DFT results

DFT (PBEsol) predicts that the (11-20) surface of MgCdSe2 in P3m1 (4.3 Å film) has a calculated band gap Eg of 2.8 eV.
PBE0@PBE predicts that Ga3AlN4 in Cm has a calculated band gap Eg of 4.6 eV. Experiment gives Ga3AlN4 (alloy, P63mc) a band gap of 3.95 eV (film, 106 nm, 300 K, spectroscopic ellipsometry).
PBE0@PBE predicts that a (110)-oriented film of Cd2As2O7 (t ≈ 11 Å, outermost O atoms replaced with S) has a calculated band gap Eg of 4.0 eV.
PBE+D3(BJ) predicts that YBiTe3 in R3m has a calculated band gap Eg of 0.8 eV.